Computed values

InAl3N3As (space group #156) by GGA-PBEsol → E_form -0.57 eV atom⁻¹
SnSi6C7 (space group #160) by GGA-PBEsol → calculated band gap 0.69 eV
Sc2HfIr2 (space group #164) by PET-MAD-S 1.6 (machine-learned potential) (remark: without LO-TO splitting) → highest Γ-point phonon frequency 250 cm-1
Na2LaBiSe2S2 (space group P2/m) by DD-r2SCANH → calculated band gap 2.65 eV
rhombohedral graphite (C), uniaxially strained by +2% along [11-20], zero transverse strain by r2SCAN+rVV10 → average nearest-neighbor distance 1.421 Å, shortest C nearest-neighbour distance 1.421 Å, maximum first-shell C–neighbour separation r_max 1.437 Å
V2Mn (space group I4/mmm), -1.5% biaxial strain in the (110) plane by HSE → average DOS within approximately ±0.2 eV of the Fermi level 0.370 states/eV per atom, average vF 5.834 10⁵ m/s, elastic strain energy 7.327 meV/atom, mean in-plane stress (negative in compression) -6.645 GPa
GaVO4 (space group F-43m) by PET-OMAD-S (machine-learned potential) → cell volume per atom 22.3 Å³/atom
Hf2TaIrO8 (space group Cmm2) by r²SCAN → cell volume per atom 11.9 Å³/atom
CaLaPd2As2 (space group #164), +1.2% axial strain in the [11-20] direction by r²SCAN (remark: without LO-TO splitting) → highest Γ-point phonon frequency 219 cm-1
Ba3Zr2PbO9 (space group #164) by vdW-DF-cx → electron band mass 0.66 m_e
AuPd3In2 (space group Amm2) by r2SCAN+SOC → cell volume per atom 17.0 Å³/atom
AgBO2 (space group #122) by HSE12s → calculated band gap 3.22 eV
KSrCO3F (space group P-6m2), -3% biaxial strain in the (0001) plane by HSE06@PBE → calculated band gap 6.05 eV [lab value: unstrained KSrCO3F (P-6m2): optical gap = 6.36 eV (single crystal, UV transmission cut-off wavelength)]
Ba2GaAl (space group R3m) by DFT-LDA (remark: without LO-TO splitting) → highest Γ-point phonon frequency 320 cm-1
Mg6CdZnTe8 (space group P4/mmm) by HSE → cell volume per atom 26.1 Å³/atom
ordered CdBeS1.5Se0.5 (space group #38), 7.5 GPa by r²SCAN (remark: without LO-TO splitting) → highest Γ-point phonon frequency 587 cm-1